[revPBE+D3(BJ)] AlSb: direction-averaged hole mass mh (harmonic mean) = 0.173 m_e; vs lab value: hole mass 0.4 m_e (mean value)
[LDA] S5SeZn6 (space group P3m1): volume = 19.0 Å3/atom
[optB88-vdW] Si4TaTiZr2 (space group Pmm2) (remark: doubtful: it includes the strain energy of another functional's geometry): formation energy = -0.42 eV per atom
[PBE+D3(BJ)] Mo3S8Ta (space group Imm2), [010] axis strained uniaxially by -0.5%: volume = 17.5 Å3/atom
[GGA-PBE] TaTe4V (space group P2/m): DOS within ~0.2 eV of EF = 0.559 states/eV per atom, spin polarisation in the vicinity of the Fermi level = 12.92 %, largest single-site spin moment (m_max) = 1.227 μ_B
[GGA-PBEsol] BInN4Sc2 (space group Cm): conduction-band effective mass = 0.19 m_e
[PBE+D3(BJ)] Sn2SSe2Te (space group P3m1): formation energy = -0.17 eV per atom
[GGA-PBE] Bi4CaRe2Sr (space group P4mm): theoretical density = 10.21 g cm⁻³, mean distance to the closest neighbouring atom = 3.014 Å, unit cell dimension a = 4.437 Å, mean bond length between the Re site and its 4 nearest neighbours = 2.803 Å
[GGA-PBEsol] Si3Ge2Sn (space group P3m1): elastic modulus C44 = 42.17 GPa, VRH Poisson's ratio = 0.229, empirical-model Hv = 7.225 GPa, polycrystalline longitudinal sound velocity = 5.707 km/s, aggregate shear-wave velocity VS = 3.385 km/s, Debye temperature (elastic) = 392.0 K
[GGA-PBEsol] HfZrSiGe (space group Pm), +2% biaxial strain in the (001) plane, other dimensions held: DOS within ~0.2 eV of EF = 0.311 states/eV per atom, total energy per atom referenced to zero strain = 13.83 meV atom⁻¹, mean in-plane stress (negative in compression) = 6.301 GPa
[SevenNet-l3i5 (machine-learned potential)] Al3As2Sb (space group C2221): bulk modulus B = 60 GPa
[GGA-PBE] Al3BGa2N6 (space group P3m1): unit cell dimension a = 3.080 Å, lattice constant c = 15.01 Å, theoretical density = 4.244 g cm⁻³, mean distance to the closest neighbouring atom = 1.833 Å
[GGA-PBEsol] PbSe3V (space group Pm-3m) (remark: not the ground state; doubtful): largest single-site spin moment (m_max) = 1.205 μ_B
[GGA-PBEsol] PtTe (space group P63/mmc), at 1 GPa: computed band gap Eg = 0.00 eV; vs lab value: PtTe (orthorhombic) at ambient pressure: band gap 0 eV (a metal, no gap)
[GGA-PBEsol] BiCuNi3Sn2 (space group Cm): formation energy = -0.07 eV per atom
[GW (G0W0@PBE)] GeSiO4 (space group Cmmm), on the lattice of SnSiO4: computed lowest direct band-gap energy E_dir = 2.426 eV
[GGA-PBEsol] w-BN, [0001] axis strained uniaxially by +2%: computed lowest direct band-gap energy E_dir = 7.771 eV; vs lab value: BN (hexagonal (h-BN), P63/mmc): smallest direct gap 6.45 eV (film, doped, 300 K, photocurrent excitation spectroscopy)
[HSE06@PBE] RbAgCl2 (space group P4/mmm): computed lowest direct band-gap energy E_dir = 3.784 eV
[PW91] BaFe2O6Ti (space group P4/mmm), in the unit cell of BaFe2ZrO6: DOS within ~0.2 eV of EF = 0.682 states/eV per atom, spin polarisation in the vicinity of the Fermi level = -16.66 %, largest single-site spin moment (m_max) = 2.569 μ_B
[revTPSS] N2NbTa (space group Cm), +2.4% strain along [001], no Poisson relaxation: DOS within ~0.4 eV of EF = 0.130 states/eV per atom
[MACE-MPA-0 (machine-learned potential)] Al2PSb (space group P-4m2), on the lattice of Al2AsSb: lowest zone-center optical phonon frequency (negative if imaginary) = 111.1 cm-1
[r²SCAN+D4] AlBiO3 (space group R-3) (remark: without LO-TO splitting): highest-frequency Γ mode without LO–TO splitting = 746 cm-1
[GGA-PBEsol] MgBi2TiS6 (space group R3): unit cell dimension a = 6.686 Å, lattice constant c = 17.15 Å, theoretical density = 5.121 g cm⁻³, mean distance to the closest neighbouring atom = 2.501 Å
[r²SCAN] PbSc2TiO6 (space group R32): unit cell dimension a = 5.584 Å, lattice constant c = 14.24 Å, theoretical density = 5.713 g cm⁻³, mean distance to the closest neighbouring atom = 1.975 Å, d_min(O–first shell) = 1.831 Å, longest center-to-vertex distance in the O coordination polyhedron = 2.009 Å